Within DFT (PBE), 6H-SiC in P63mc (started as P63mc (form 1)) is found to have a calculated lowest direct band-gap energy E_dir of 3.353 eV. Experimentally, SiC (cubic, F-43m) has a smallest direct gap of 6.0 eV (300 K).
Within DFT (PBEsol), hexagonal Ni2In in P63/mmc (remark: doubtful) is found to have a density of states within about 0.2 eV of the Fermi energy of 0.663 states/eV per atom.
scheelite strontium tungstate in I41/a was studied in DFT (PBE) (remark: doubtful), where its directionally averaged hole effective mass (harmonic mean) equals 2.489 m_0.
Within DFT-LDA, ordered TaNbMo0.5W0.5N3 in P-6 is found to have a density of states within about 0.4 eV of the Fermi energy of 0.414 states/eV per atom.
Within DFT (PBE), alumotantite (aluminum tantalate) (-2% isotropic strain within the (100) plane) is found to have a V/N of 10.1 Å3/atom. When unstrained AlTaO4 (Pbcn) is measured, the volume is 10.06 Å³/atom (diffraction).
Within DFT (PBE), NaKNbSe2 in P3m1 is found to have a volumetric mass density of 3.859 g cm⁻³, a mean nearest-neighbor separation of 2.830 Å, an a of 3.730 Å, a lattice parameter c of 11.18 Å and an average distance from the K site to its 3 nearest neighbors of 3.173 Å.
Within DFT-LDA, NbTaSi2 in Pmmm is found to have a volumetric mass density of 9.014 g cm⁻³, a mean nearest-neighbor separation of 2.569 Å, an a of 3.506 Å, a lattice constant b of 3.756 Å, a lattice parameter c of 4.615 Å and an average distance from the Nb site to its 12 nearest neighbors of 2.814 Å.
Within vdW-DF, In4AuSb5 in R3m is found to have a ΔEf of -0.03 eV per atom.
zinc-blende boron phosphide in F-43m was studied in HSE06 hybrid DFT, where its calculated lowest direct band-gap energy E_dir equals 4.306 eV. In experiments on BP (F-43m), the smallest direct gap is 4.25 eV (film, photo- and electroreflectance).
Within vdW-DF-C09, CuMnV2S7 in C2 is found to have a density of states within about 0.4 eV of the Fermi energy of 0.544 states/eV per atom, a spin polarisation of the electronic states near the Fermi level of 8.30 % and a max. atomic spin moment ms of 2.994 μ_B.
Pt2CuAl2 in P3m1 (using the Ni2CuAl2 cell parameters) was studied in DFT (PBEsol), where its mean nearest-neighbor separation equals 2.324 Å and its average distance from the Pt site to its 11 nearest neighbors equals 2.518 Å.
Cs4CuVF8 in I4/mcm was studied in r2SCAN meta-GGA, where its max. atomic spin moment ms equals 2.580 μ_B.
FePdNi2 in R3m (-1% [0001] uniaxial strain) was studied in MACE-MPA-0 (machine-learned potential), where its E_strain equals 1.168 meV per atom and its uniaxial stress (tension positive) equals -2.973 GPa.
Within revPBE, TiBiFe2O6 in R3 (under 12 GPa pressure) is found to have a net magnetic moment μ of 0.00 μB per atom.
Within r2SCAN0, BaSrHfSnO6 in P4/nmm is found to have a calculated lowest direct band-gap energy E_dir of 5.494 eV.
CsGe3P3 in Pmc21 was studied in SevenNet-l3i5 (machine-learned potential) (remark: doubtful: it relaxed to a cell whose proportions differ from the given one's by over 8%), where its V/N equals 26.8 Å3/atom.
Within r2SCAN meta-GGA, NbW3C2N2 in Pmm2 (-2% isotropic strain within the (001) plane) is found to have a longest C–neighbour distance in the first coordination sphere of 2.213 Å and an out-of-plane strain normal to (001) of 1.141 %.
Mg2CdAsP in Pmm2 was studied in DFT (PBE) (remark: doubtful: the average over energy may be far from the value at the Fermi level itself, and can even change the other way), where its density of states within about 0.4 eV of the Fermi energy equals 0.129 states/eV per atom.
Within DFT (PBE), KTlI2 in P-3m1 is found to have a stiffness matrix element C13 of 9.41 GPa, a stiffness matrix element C33 of 21.13 GPa and a stiffness matrix element C44 of 8.30 GPa.
Within rSCAN, BaSr2Ti2SnO9 in P3m1 is found to have a conduction-band effective mass of 1.35 m_0.
Within r2SCAN meta-GGA, Cd2CrPO6 in Cmcm is found to have a net magnetic moment μ of 0.00 μB per atom.
ordered Ba0.5Sr0.5HfO3 in P4/mmm was studied in DFT (PBE), where its V/N equals 14.5 Å3/atom.
Zr3GeO8 in P-4m2 was studied in rigid-ion Morse (force field) (remark: doubtful), where its V/N equals 10.6 Å3/atom. In experiments on Zr3GeO8 (I-42m), the volume is 10.91 Å³/atom (diffraction).
Sn2SbS2I3 in Cmc21 was studied in rev-vdW-DF2, where its a equals 4.296 Å, its lattice constant b equals 14.39 Å, its lattice parameter c equals 16.54 Å, its volumetric mass density equals 5.224 g cm⁻³ and its mean nearest-neighbor separation equals 2.782 Å. Experiment gives Sn2SbS2I3 (orthorhombic, Cmcm) a density of 5.44 g/cm³ (X-ray density).
Within Stillinger-Weber (force field), ordered Cd0.25Zn0.75S0.75Se0.25 in Cm is found to have a V/N of 21.8 Å3/atom.
Ni4MnCu3 in I4/mmm (+1% isotropic strain within the (001) plane) was studied in DFT (PBE), where its a equals 5.179 Å, its lattice parameter c equals 6.913 Å, its volumetric mass density equals 8.604 g cm⁻³, its mean nearest-neighbor separation equals 2.518 Å, its smallest first-neighbour distance of manganese equals 2.518 Å and its longest Mn–neighbour distance in the first coordination sphere equals 2.589 Å.
Within DFT (PBE), NbW2 in Fmmm (+2.4% isotropic strain within the (001) plane) is found to have an a of 3.286 Å, a lattice constant b of 4.660 Å, a lattice parameter c of 13.39 Å, a volumetric mass density of 14.92 g cm⁻³, a mean nearest-neighbor separation of 2.742 Å and a smallest first-neighbour distance of niobium of 2.801 Å.
Within DFT (PBEsol), AuAg2In2 in Aea2 is found to have a V/N of 20.6 Å3/atom.
Cu7In3 in C2 (+2% [010] uniaxial strain) was studied in DFT (PBE) (remark: doubtful), where its average Poisson strain equals -0.719 %.
inverse spinel magnesium gallate in Imma was studied in GFN1-xTB (tight binding), where its V/N equals 10.6 Å3/atom.
Within DFT (PBE), K4PCl in P-6m2 is found to have a V/N of 33.1 Å3/atom.
Within DFT (PBE), Mo2Ru3 in R-3m (+2% isotropic strain within the (10-10) plane) is found to have a V/N of 15.0 Å3/atom.